DFT results

Task: estimate the HSE06@PBE result for a 2D form of MoSeTe.
Answer: calculated E_gap 1.59 eV

Task: estimate the PBE+D3 result for BiSbO4 (space group #115) (at 4 gigapascals).
Answer: calculated E_gap 0.00 eV

Q: What does HSE give for cubic SrTiO3 (space group Pm-3m)?
A: The calculated E_gap is 3.34 eV.
Experiment gives it a band gap of 3.2 eV (powder, photoelectrochemical photocurrent spectrum).

Task: estimate the GFN1-xTB (tight binding) result for W3MoS6Se2 (space group #44) (-2% biaxial strain parallel to (010)).
Answer: calculated E_gap 1.25 eV

Task: estimate the B3PW91 result for hexagonal GaN.
Answer: calculated E_gap 3.15 eV
When it is measured, the band gap is 3.4 eV (bulk).

Task: estimate the GW (G0W0 from PBE) result for SnO (space group #31) (-3% biaxial strain parallel to (010)).
Answer: calculated E_gap 2.05 eV
In experiments on unstrained SnO (P4/nmm), the band gap is 0.7 eV (indirect, optical absorption).

Task: estimate the GGA-PBE result for ScCdInO4 (space group #160).
Answer: calculated E_gap 1.24 eV

Q: What does PBE+D3(BJ) give for BiAsTe2 (space group #156)?
A: The calculated E_gap is 0.00 eV.

Task: estimate the LDA result for Ni4SiGe3 (space group #31).
Answer: calculated E_gap 0.00 eV

Task: estimate the HSE06+D4 result for MgZn7O8 (space group #6) (uniaxial strain ∥ [010]: +0.8%).
Answer: calculated E_gap 2.65 eV

Q: What does AM05 give for Cs2AgTaS4 (space group #70) (uniaxial strain ∥ [100]: +3%)?
A: The calculated E_gap is 2.63 eV.

Task: estimate the PBE0 result for CuGaW2O8 (space group #15) (-1% biaxial strain parallel to (100)).
Answer: calculated E_gap 2.45 eV

Q: What does RPBE give for cubic perovskite CsHgF3 (-1.2% biaxial strain parallel to (001))?
A: The calculated E_gap is 0.91 eV.

Task: estimate the GGA-PBE result for TaWCB (space group #187).
Answer: calculated E_gap 0.00 eV

Task: estimate the r²SCAN result for Sc2GaAlS6 (space group #8).
Answer: calculated E_gap 0.98 eV

Q: What does AM05 give for Ag2In2Sb (space group Cm)?
A: The calculated E_gap is 0.00 eV.